1. ordered Hg0.5Zn0.5S (Pmn2_1): PET-OMAD-S (machine-learned potential) average volume per atom 22.0 Å³/atom
2. ordered MoS0.5Se1.5 (C2/m), on the lattice of Zr2SSe3: r2SCAN+rVV10 magnetization M 0.47 μ_B/atom
3. SrCa (R-3m): LDA average volume per atom 42.9 Å³/atom
4. Cu2GeS2Se (Imm2): r²SCAN electronic density of states near the Fermi level (within about 0.2 eV) 0.038 states/eV per atom
5. CaSn2Se3 (P-3m1): WC theoretical E_g^dir 0.170 eV
6. KLa2NbO6 (C2/m), +3% biaxial strain in the (010) plane, other dimensions held: optB88-vdW theoretical E_g^dir 3.738 eV
7. Mo2NiRu3 (P3m1): HSE lowest Γ-point phonon frequency excluding acoustic modes (imaginary reported as negative) 62.16 cm-1
8. cinnabar (mercuric sulfide) (P3_221), +1.5% shear strain between [0001] and [1-100]: rVV10 lowest Γ-point phonon frequency excluding acoustic modes (imaginary reported as negative) 35.17 cm-1
9. titanium mononitride (TiN), -1.2% biaxial strain in the (111) plane: MACE-MPA-0 (machine-learned potential) average volume per atom 9.4 Å³/atom [observed: unstrained TiN (Fm-3m): volume = 9.49 Å³/atom (diffraction)]
10. CrIrTa2 (P4/mmm), -3.6% biaxial strain in the (001) plane, other dimensions held: r²SCAN (remark: without LO-TO splitting) ω_max(Γ) 310 cm-1
11. GeSi3 (Pmmn), +1.5% biaxial strain in the (001) plane: GGA-PBEsol theoretical E_g^dir 0.405 eV
12. CdLiNaO4Ti (I-4), -3% biaxial strain in the (001) plane: r²SCAN E_strain 3.801 meV/atom, average in-plane stress (σ_xx + σ_yy)/2 (tensile > 0) -1.604 GPa